Calculated properties

* Cd2Mg2S3Se (R3m): DFT-LDA formation energy from the elements -1.0 eV per atom
* VSe (P6₃/mmc): HSE (remark: not the ground state) net magnetization 1.5 Bohr magnetons per atom
* Al₂GaPSb₂ (Imm2): r²SCAN electron band mass 0.20 m_e
* Ca₃Sr₂La (P4/mmm): HSE theoretical energy band gap 0.0 eV
* Cd₃Pt₂Sr (P6/mmm): SevenNet-l3i5 (machine-learned potential) bulk elastic modulus 81 GPa
* AgV (Pmma): GGA-PBEsol Poisson's ratio νH in the Hill approximation 0.376, speed of sound (longitudinal, polycrystalline) 4.973 km/s, S-wave velocity of the polycrystalline material 2.220 km/s, elastic Debye temperature θD 304.0 K
* tetragonal GaMn₃, +1% uniaxial strain along [001]: PET-OMat-S (machine-learned potential) (remark: without LO-TO splitting) highest-frequency Γ mode without LO–TO splitting 260 1/cm
* GeCl₃ (R3̄): HSE06+D3 theoretical energy band gap 4.9 eV
* CdPd₇ (Fm3̄m): HSE volume 15 Å³/atom
* AlCo₂Ta (Fm3̄m), -0.75% uniaxial strain along [110]: TPSS net magnetization 0.5 Bohr magnetons per atom; vs expt.: unstrained AlCo2Ta (L2_1, Fm-3m): saturation moment per atom = 0.375 μB
* Sn₂GaPtBa (Fmm2): HSE volume 25 Å³/atom
* Al₅PtZn (P4/mmm): GGA-PBEsol volume 17 Å³/atom
* Nb2IrPd (P4/mmm): GGA-PBEsol elastic Debye temperature θD 379.4 K
* GaGdO₃ (R3c): GGA-PBEsol speed of sound (longitudinal, polycrystalline) 5.445 km/s, S-wave velocity of the polycrystalline material 2.975 km/s, elastic Debye temperature θD 441.2 K
* Al₃Ga₂InSb₆ (P3m1), at 2 GPa: HSE (remark: without LO-TO splitting) highest-frequency Γ mode without LO–TO splitting 344 1/cm
* CuCd₅ (P4/mmm): PET-OMAD-S (machine-learned potential) elastic constant C11 79.57 GPa, elastic constant C12 65.90 GPa, elastic constant C13 60.36 GPa, elastic constant C33 72.63 GPa, elastic constant C44 -1.64 GPa
* AuSnBi (F-43m): HSE lowest ω_opt(Γ) (< 0 if imaginary) 77.25 1/cm
* VTaSi₂ (P2/m): PET-OMAD-S (machine-learned potential) volume 14 Å³/atom
* Mg2LaTaO6 (P21/c): r²SCAN lowest ω_opt(Γ) (< 0 if imaginary) -62.62 1/cm, relative permittivity εr (electronic contribution, averaged over directions) 4.123, long-wavelength refractive index n∞ averaged over polarisation directions 2.031
* Ni₂Y₂GeSi (P6̄m2): r²SCAN (remark: doubtful: it relaxed to a cell whose proportions differ from the given one's by over 8%; without LO-TO splitting) highest-frequency Γ mode without LO–TO splitting 343 1/cm
* CdMgS₂ (P4̄m2), -2.4% biaxial strain in the (001) plane: BLYP theoretical minimum direct energy gap 1.916 eV
* Au₂B (Pnnm): r²SCAN DOS within ~0.2 eV of EF 0.296 states/eV per atom
* ZnPtRhHf (I4̄m2): GGA-PBEsol elastic constant C13 177.9 GPa, elastic constant C33 286.3 GPa, elastic constant C44 96.69 GPa, direction-averaged ωp 5.280 eV, free-carrier plasma energy in the ab plane 2.971 eV, Drude plasma energy ħω_p along the c axis 8.123 eV
* BiAl₂NaO₆ (R3): WC (remark: doubtful) directionally averaged hole effective mass (harmonic mean) 2.936 m_e
* TiCs₂Br₄Cl₂ (I4/mmm): r2SCAN+D3(BJ)-ATM volume 33 Å³/atom
* ZrBaS₃ (Cmmm): TASK theoretical energy band gap 1.4 eV; vs expt.: ZrBaS3 (Pnma): band gap = 1.78 eV (powder, diffuse reflectance)
* NaNbSe3 (R-3): HSE lowest ω_opt(Γ) (< 0 if imaginary) 35.56 1/cm
* GaBr₂I (P6₃/mmc): HISS theoretical minimum direct energy gap 2.748 eV, directionally averaged hole effective mass (harmonic mean) 1.103 m_e
* BaAl2O4 (P6322), +1.8% shear strain between [1-100] and [0001]: DD-PBE0 theoretical energy band gap 7.3 eV; vs expt.: unstrained BaAl2O4 (P63): band gap = 5.8 eV (approximate)
* Ca₄N₂ClI (R3̄m), +2.4% biaxial strain in the (11-20) plane, other dimensions held: SevenNet-l3i5 (machine-learned potential) E(ε) − E(0) 9.214 meV per atom, average of the two in-plane principal stresses (tension taken as positive) 2.715 GPa
* PbSnBa₂O₆ (Fm3̄m): r2SCAN+D3(BJ) (remark: doubtful: it includes the strain energy of another functional's geometry) ΔE_mix vs. Pm3̄m BaSnO₃ and Pm3̄m BaPbO₃ 1.942 meV per atom
* AgY₂NaSe₄ (P2/m), -3% uniaxial strain along [010], other dimensions held: SevenNet-l3i5 (machine-learned potential) E(ε) − E(0) 6.631 meV per atom, uniaxial tensile stress (negative in compression) -2.882 GPa